DFT results

Mg3Hf5ZrIn3 intermetallic in P-1, No. 2
functional: DFT (LDA)
density of states within about 0.4 eV of the Fermi energy: 0.840 states/eV per atom

calcium disulfide in C2/c, No. 15
functional: SOGGA11-X
atomic volume: 22.9 Å^3/atom

TiNbSi4 in F222
functional: PET-OMat-S (machine-learned potential)
atomic volume: 14.5 Å^3/atom

AlNbPt2 intermetallic in P4/mmm, No. 123
functional: DFT-r2SCAN
atomic volume: 15.2 Å^3/atom

GeSi3C6 in Cm, No. 8
functional: PET-OMAD-S (machine-learned potential)
lowest optical-branch frequency at the BZ center (negative for an imaginary mode): 89.25 cm-1

BaS2 in Immm, +1.2% biaxial strain in the (010) plane
functional: WC
energy difference ΔE with respect to the unstrained lattice: 2.149 meV/atom
mean in-plane stress (negative in compression): 0.959 GPa

MnInAl in P42/mmc
functional: SevenNet-l3i5 (machine-learned potential)
remark: not the ground state
E_form: -0.06 eV/atom

Ti2Pt2GeSi in R3m, No. 160
functional: DFT-HSE06
computed E_g (direct): 2.034 eV

PbFCl-type lanthanum fluoride sulfide
functional: AM05
atomic volume: 18.7 Å^3/atom
measured: volume 19.09 Å³/atom (diffraction)

CaZnPH in R-3m, No. 166
functional: AM05
remark: doubtful: it includes the strain energy of another functional's geometry
E_form: -0.68 eV/atom

NaAlNH in P63mc, No. 186
functional: CAM-B3LYP
K_0: 92 GPa

ZnSnAsSb in I212121
functional: DFT-PBEsol
modulus of rigidity (Hill average): 26.71 GPa
Hill-averaged Young's modulus: 68.63 GPa
Poisson's ratio (Hill): 0.285
longitudinal wave speed c_L in a polycrystal: 3.959 km/s
v_t (polycrystal): 2.173 km/s
Debye temperature (elastic): 237.7 K